Calculations on ordered KBr<sub>0.5</sub>I<sub>0.5</sub> [R-3m, No. 166] with HSE06 hybrid DFT yield a volumetric mass density of 2.874 g/cm3, a mean nearest-neighbor separation of 3.416 Å, a lattice parameter along the a axis of 4.875 Å, a lattice parameter c of 24.00 Å and an average distance from the K site to its 6 nearest neighbors of 3.454 Å. With r2SCAN meta-GGA, we obtain for Nb<sub>3</sub>Co [Pm-3n, No. 223] a volumetric mass density of 8.679 g/cm3, a mean nearest-neighbor separation of 2.602 Å, a lattice parameter along the a axis of 5.055 Å and an average distance from the Co site to its 12 nearest neighbors of 2.826 Å. With r2SCAN meta-GGA, we obtain for Be<sub>3</sub>Hg<sub>5</sub>S<sub>6</sub>Se<sub>2</sub> [P3m1, No. 156] a volumetric mass density of 6.488 g/cm3, a mean nearest-neighbor separation of 2.335 Å, a lattice parameter along the a axis of 3.896 Å, a lattice parameter c of 26.87 Å and an average distance from the Be site to its 4 nearest neighbors of 2.283 Å. With r2SCAN meta-GGA, we obtain for VCo3Si4 [R3] a volumetric mass density of 6.251 g/cm3, a mean nearest-neighbor separation of 2.289 Å, a lattice parameter along the a axis of 6.307 Å, a lattice parameter c of 7.867 Å and an average distance from the V site to its 13 nearest neighbors of 2.576 Å. Calculations on ordered AlP<sub>0.2</sub>Sb<sub>0.8</sub> [I-4, No. 82] with r2SCAN meta-GGA yield a volumetric mass density of 3.958 g/cm3, a mean nearest-neighbor separation of 2.532 Å, a lattice parameter along the a axis of 9.530 Å, a lattice parameter c of 6.032 Å and an average distance from the Al site to its 4 nearest neighbors of 2.615 Å. With r2SCAN meta-GGA, we obtain for LaAg<sub>2</sub>Zn [R-3m, No. 166] a volumetric mass density of 7.707 g/cm3, a mean nearest-neighbor separation of 2.833 Å, a lattice parameter along the a axis of 4.620 Å, a lattice parameter c of 14.69 Å and an average distance from the La site to its 14 nearest neighbors of 3.373 Å. Calculations on MgGa2SeSTe2 [P1] with r2SCAN meta-GGA yield a volumetric mass density of 4.456 g/cm3, a mean nearest-neighbor separation of 2.439 Å, a lattice parameter along the a axis of 5.872 Å, a b of 6.106 Å, a lattice parameter c of 6.884 Å and an average distance from the Ga site to its 4 nearest neighbors of 2.494 Å. With r2SCAN meta-GGA, we obtain for Pb<sub>2</sub>TiZrO<sub>6</sub> [P4mm, No. 99] a volumetric mass density of 7.878 g/cm3, a mean nearest-neighbor separation of 2.062 Å, a lattice parameter along the a axis of 3.999 Å and an average distance from the Zr site to its 6 nearest neighbors of 2.129 Å. Calculations on Cs2TlTaSe4 [I-42m] with HSE06 hybrid DFT yield a volumetric mass density of 5.198 g/cm3, a mean nearest-neighbor separation of 2.808 Å, a lattice parameter along the a axis of 8.777 Å, a lattice parameter c of 8.022 Å and an average distance from Cs to its 4 nearest neighbors of 3.627 Å. Calculations on ZrNiCuIn [F-43m, No. 216] with r2SCAN meta-GGA yield a volumetric mass density of 8.630 g/cm3, a mean nearest-neighbor separation of 2.737 Å, a lattice parameter along the a axis of 6.322 Å and an average distance from the Zr site to its 8 nearest neighbors of 2.737 Å. Calculations on PbSn<sub>3</sub>Se<sub>4</sub> [Cmmm, No. 65] with r2SCAN meta-GGA yield a volumetric mass density of 6.558 g/cm3, a mean nearest-neighbor separation of 3.014 Å, a lattice parameter along the a axis of 8.574 Å, a b of 12.12 Å, a lattice parameter c of 4.285 Å and an average distance from the Pb site to its 6 nearest neighbors of 3.063 Å. Calculations on ScHfN<sub>2</sub> [P6<sub>3</sub>/mmc, No. 194] with r2SCAN meta-GGA yield a volumetric mass density of 9.028 g/cm3, a mean nearest-neighbor separation of 2.242 Å, a lattice parameter along the a axis of 3.174 Å, a lattice parameter c of 10.60 Å and a closest interatomic contact involving scandium of 2.304 Å. With r2SCAN meta-GGA, we obtain for Ti<sub>5</sub>Ag [Cmmm, No. 65] a volumetric mass density of 5.600 g/cm3, a mean nearest-neighbor separation of 2.843 Å, a lattice parameter along the a axis of 4.133 Å, a b of 12.18 Å, a lattice parameter c of 4.090 Å and an average distance from the Ag site to its 8 nearest neighbors of 2.909 Å. Calculations on Pt<sub>5</sub>Cu<sub>4</sub> [I4/mmm, No. 139] with r2SCAN meta-GGA yield a volumetric mass density of 16.46 g/cm3, a mean nearest-neighbor separation of 2.663 Å, a lattice parameter along the a axis of 8.113 Å, a lattice parameter c of 3.768 Å and an average distance from the Pt site to its 12 nearest neighbors of 2.697 Å. With DFT (PBEsol), we obtain for TaNi2Ga [Fm-3m] a volumetric mass density of 11.87 g/cm3, a mean nearest-neighbor separation of 2.557 Å, a lattice parameter along the a axis of 5.905 Å and an average distance from the Ta site to its 8 nearest neighbors of 2.557 Å. Measurements on TaNi2Ga (Fm-3m) find a = 5.933 Å (diffraction). With HSE06 hybrid DFT, we obtain for In<sub>3</sub>Ga<sub>2</sub>Al<sub>2</sub>N<sub>7</sub> [I-4m2, No. 119] a volumetric mass density of 5.947 g/cm3, a mean nearest-neighbor separation of 1.992 Å, a lattice parameter along the a axis of 3.292 Å, a lattice parameter c of 32.78 Å and an average distance from the N site to its 4 nearest neighbors of 2.024 Å. With HSE06 hybrid DFT, we obtain for MgK<sub>2</sub>ZnH<sub>6</sub> [Fm-3m, No. 225] a volumetric mass density of 2.389 g/cm3, a mean nearest-neighbor separation of 2.091 Å, a lattice parameter along the a axis of 7.850 Å and an average distance from H to its 2 nearest neighbors of 1.962 Å. Calculations on LiZn2AlSe4 [I-42m] with HSE06 hybrid DFT yield a volumetric mass density of 4.325 g/cm3, a mean nearest-neighbor separation of 2.431 Å, a lattice parameter along the a axis of 5.758 Å, a lattice parameter c of 11.13 Å and an average distance from the Al site to its 4 nearest neighbors of 2.395 Å. Calculations on CsRbKNaS<sub>2</sub> [Pmm2, No. 25] with r2SCAN meta-GGA yield a volumetric mass density of 2.950 g/cm3, a mean nearest-neighbor separation of 3.134 Å, an average distance from Na to its 4 nearest neighbors of 3.008 Å and an average distance from K to its 4 nearest neighbors of 3.007 Å. With rVV10, we obtain for digallium tetrabromide [C2/m, No. 12] a volumetric mass density of 3.972 g/cm3, a mean nearest-neighbor separation of 2.414 Å, a lattice parameter along the a axis of 9.802 Å, a b of 7.500 Å, a lattice parameter c of 5.342 Å and a lattice angle β of the conventional cell of 102.2 degrees. Experimentally, GaBr2 (phase not stated) has a density of 3.471 g/cm³. With r2SCAN meta-GGA, we obtain for YAuNiGe<sub>2</sub> [I-4m2, No. 119] a volumetric mass density of 9.155 g/cm3, a mean nearest-neighbor separation of 2.599 Å, a lattice parameter along the a axis of 4.154 Å, a lattice parameter c of 10.30 Å and an average distance from the Au site to its 4 nearest neighbors of 2.484 Å. With r2SCAN meta-GGA, we obtain for magnesium aluminium oxide [Cmcm, No. 63] a volumetric mass density of 3.962 g/cm3, a mean nearest-neighbor separation of 1.899 Å, a lattice parameter along the a axis of 2.775 Å, a b of 9.170 Å, a lattice parameter c of 9.372 Å and a closest interatomic contact involving aluminum of 1.836 Å. Measurements on it find a = 2.798, b = 9.253, c = 9.446 Å (single crystal, single-crystal X-ray diffraction, on the paper's own axes). Measurements on MgAl2O4 (spinel, Fd-3m) find a density of 3.58 g/cm³. With r2SCAN meta-GGA, we obtain for NbRuMo<sub>4</sub> [Cmm2, No. 35] a volumetric mass density of 10.20 g/cm3, a mean nearest-neighbor separation of 2.684 Å, a lattice parameter along the a axis of 3.174 Å, a b of 4.458 Å, a lattice parameter c of 13.30 Å and an average distance from the Ru site to its 8 nearest neighbors of 2.690 Å. With HSE06 hybrid DFT, we obtain for Ba<sub>6</sub>HfO<sub>8</sub> [Fm-3m, No. 225] a volumetric mass density of 6.062 g/cm3, a mean nearest-neighbor separation of 2.433 Å, a lattice parameter along the a axis of 10.74 Å and an average distance from the Ba site to its 6 nearest neighbors of 2.721 Å. With r2SCAN meta-GGA, we obtain for Mg<sub>2</sub>ScZrAu<sub>2</sub>In<sub>2</sub> [P-4m2, No. 115] a volumetric mass density of 8.370 g/cm3, a mean nearest-neighbor separation of 2.952 Å, a lattice parameter along the a axis of 4.818 Å, a lattice parameter c of 6.909 Å and an average distance from the In site to its 8 nearest neighbors of 2.964 Å. Calculations on SrGe<sub>2</sub>Br<sub>5</sub>Cl [Cm, No. 8] with r2SCAN meta-GGA yield a volumetric mass density of 3.732 g/cm3, a mean nearest-neighbor separation of 2.809 Å, a lattice parameter along the a axis of 17.49 Å, a b of 4.183 Å, a lattice parameter c of 8.255 Å and a lattice angle β of the conventional cell of 100.2 degrees. Calculations on InGa<sub>4</sub>As<sub>4</sub>P [Imm2, No. 44] with r2SCAN meta-GGA yield a volumetric mass density of 5.164 g/cm3, a mean nearest-neighbor separation of 2.454 Å, a lattice parameter along the a axis of 4.033 Å, a b of 4.033 Å, a lattice parameter c of 28.64 Å and an average distance from the P site to its 4 nearest neighbors of 2.406 Å. With r2SCAN meta-GGA, we obtain for TaCuAl [Imma, No. 74] a volumetric mass density of 10.50 g/cm3, a mean nearest-neighbor separation of 2.601 Å, a lattice parameter along the a axis of 4.914 Å, a b of 5.047 Å, a lattice parameter c of 6.926 Å and an average distance from the Ta site to its 16 nearest neighbors of 2.936 Å. Calculations on Sc4Cu4O4SSe3 [P4mm] with DFT (PBEsol) yield a volumetric mass density of 5.663 g/cm3, a mean nearest-neighbor separation of 2.243 Å, a lattice parameter along the a axis of 5.151 Å, a lattice parameter c of 8.475 Å and an average distance from the Sc site to its 4 nearest neighbors of 2.081 Å. With rVV10, we obtain for lanthanum sulfobromide [P4/nmm, No. 129] a volumetric mass density of 4.663 g/cm3, a mean nearest-neighbor separation of 3.020 Å, a lattice parameter along the a axis of 5.003 Å, a lattice parameter c of 7.139 Å and an average distance from the La site to its 6 nearest neighbors of 3.020 Å. In experiments on LaSBr (CeSI type, orthorhombic, Pbca), the density is 4.72 g/cm³ (X-ray density). Calculations on CsCl-type PdLi [Pm-3m, No. 221] with r2SCAN meta-GGA yield a volumetric mass density of 7.262 g/cm3, a mean nearest-neighbor separation of 2.563 Å, a lattice parameter along the a axis of 2.959 Å and an average distance from the Li site to its 8 nearest neighbors of 2.563 Å. When it is measured, a = 2.986 Å (diffraction). Calculations on MgAgAuGeS<sub>4</sub> [I-4, No. 82] with r2SCAN meta-GGA yield a volumetric mass density of 4.967 g/cm3, a mean nearest-neighbor separation of 2.337 Å, a lattice parameter along the a axis of 5.714 Å, a lattice parameter c of 10.85 Å, an average distance from Ag to its 4 nearest neighbors of 2.570 Å and an average distance from Au to its 4 nearest neighbors of 2.505 Å.